First-principles data

rutile-type VF2
functional: PBE+U
magnetization M: 1.00 μB per atom

TaCrN2 in P-6
functional: AM05
magnetization M: 0.29 μB per atom

CaMn2Pb2 in I4/mmm, AFM, alternating (100) planes
functional: r2SCAN+rVV10
magnetization M: 0.00 μB per atom

SnV2S6, isolated sheet
functional: GGA-PBEsol
magnetization M: 0.17 μB per atom

WMo2ReS8 in P3m1, (0001)-plane biaxial strain: +1%
functional: GGA-PBE
magnetization M: 0.04 μB per atom

LaGd3O6 in P3m1
functional: r2SCAN+rVV10
magnetization M: 2.10 μB per atom

L10 FePd in P4/mmm
functional: GGA-PBE
magnetization M: 1.65 μB per atom
measured: Fe0.5Pd0.5 (alloy, Fm-3m): saturation moment per atom = 1.604 μB

alpha-Cr2O3, (11-20)-plane biaxial strain: -0.5%
functional: GGA-PBE
magnetization M: 0.00 μB per atom

BaSrMn2O6 in P-6m2, moments aligned ferromagnetically
functional: LDA+U
magnetization M: 0.60 μB per atom

Mn3Sn3GeO8 in P1
functional: r²SCAN
magnetization M: 0.00 μB per atom

BaFe2ZrO6 in R3
functional: r²SCAN
magnetization M: 0.00 μB per atom

Co2Ni2Cu in R3m
functional: GGA-PBE
magnetization M: 0.85 μB per atom